Simulation summary

## Mo3TlTe3 (space group P63/m)
PBEsol results
volume: 25.1 Å³ per atom
measured: volume = 25.20 Å³/atom (diffraction)

## Ti2WNbO8 (space group Pm), biaxially strained by -1% in the (001) plane
r²SCAN results
lattice constant a: 4.716 Å
lattice constant b: 2.870 Å
lattice constant c: 9.637 Å
density: 6.371 g/cm³
mean distance to the nearest neighbour: 1.946 Å
shortest distance from W to its first shell of neighbours: 1.927 Å

## WGe2 (space group I4/mmm), -0.5% biaxial strain in the (100) plane
CHGNet 0.3.0 (machine-learned potential) results
volume: 15.5 Å³ per atom

## cubic perovskite barium plumbate
vdW-DF results
energy of formation: -1.85 eV per atom

## Rh3Si2 (space group P-3m1)
r²SCAN results
remark: without LO-TO splitting
top optical phonon: 365 cm⁻¹

## TiHfSi2 (space group P21/m), uniaxial strain ε = -2.4% along [100]
LAK results
density of states within about 0.2 eV of the Fermi level: 0.232 states/eV per atom

## Ga3B3N5As (space group P3m1), under biaxial strain of -2.4% in the (0001) plane, other dimensions fixed
PBE+D3(BJ) results
mean distance to the nearest neighbour: 1.745 Å
shortest distance from As to its first shell of neighbours: 2.441 Å
longest distance from As to its first shell of neighbours: 2.441 Å

## Na3SbSeS3 (space group R3m), biaxially strained by -2.25% in the (0001) plane
mBJ results
mean electron mass: 1.24 electron masses